Computed values

We ran r2SCAN+U on SrCrO(BO3) in Pnma, no. 62 (remark: the magnetic order is undecided) and found that its maximum on-site magnetic moment is 2.37 Bohr magnetons, its volume magnetization μ0M is 0.00 T and its energetic preference for ferromagnetism over the lowest-lying alternative ordering is 0.0 meV per magnetic atom.
We ran r²SCAN on Ce3Te4 in I-43d, no. 220 (remark: the magnetic order is undecided) and found that its maximum on-site magnetic moment is 1.23 Bohr magnetons, its volume magnetization μ0M is 0.20 T, its abs((N_↑ − N_↓)/(N_↑ + N_↓)) at EF is 98 % and its energetic preference for ferromagnetism over the lowest-lying alternative ordering is 14 meV per magnetic atom. Experimentally, it has an ordered moment of 0.66 μB (for Ce, 1.5 K, neutron powder diffraction).
We ran r2SCAN+U on γ-CuMoO4 (remark: the magnetic order is undecided) and found that its maximum on-site magnetic moment is 0.73 Bohr magnetons, its volume magnetization μ0M is 0.00 T and its energetic preference for ferromagnetism over the lowest-lying alternative ordering is -18 meV per magnetic atom.
We ran r2SCAN+rVV10 on In4SbS8 in Cm, no. 8 (remark: the magnetic order is undecided) and found that its maximum on-site magnetic moment is 0.21 Bohr magnetons, its volume magnetization μ0M is 0.04 T, its abs((N_↑ − N_↓)/(N_↑ + N_↓)) at EF is 24 % and its energetic preference for ferromagnetism over the lowest-lying alternative ordering is 0.0 meV per magnetic atom.
We ran r²SCAN on Ti4NiSb2 in I4/mcm, no. 140 and found that its maximum on-site magnetic moment is 0.50 Bohr magnetons, its volume magnetization μ0M is 0.00 T, its abs((N_↑ − N_↓)/(N_↑ + N_↓)) at EF is 0.00 % and its energetic preference for ferromagnetism over the lowest-lying alternative ordering is -12 meV per magnetic atom.
When CaMg14NiO16 in Pmmm, no. 47 is calculated with r2SCAN+U, the maximum on-site magnetic moment is 1.66 Bohr magnetons, the volume magnetization μ0M is 0.00 T and the energetic preference for ferromagnetism over the lowest-lying alternative ordering is -48 meV per magnetic atom.
We ran r²SCAN on CrO2 in Pnma, no. 62 and found that its maximum on-site magnetic moment is 1.80 Bohr magnetons, its volume magnetization μ0M is 0.75 T and its energetic preference for ferromagnetism over the lowest-lying alternative ordering is 54 meV per magnetic atom. When CrO2 (P42/mnm) is measured, the saturation magnetisation is 0.628 T (approximate value).
When Ni15Zn4Sb in P4/mmm, no. 123 is calculated with r²SCAN (remark: the magnetic order is undecided), the maximum on-site magnetic moment is 0.59 Bohr magnetons, the volume magnetization μ0M is 0.00 T, the abs((N_↑ − N_↓)/(N_↑ + N_↓)) at EF is 0.00 % and the energetic preference for ferromagnetism over the lowest-lying alternative ordering is -1 meV per magnetic atom.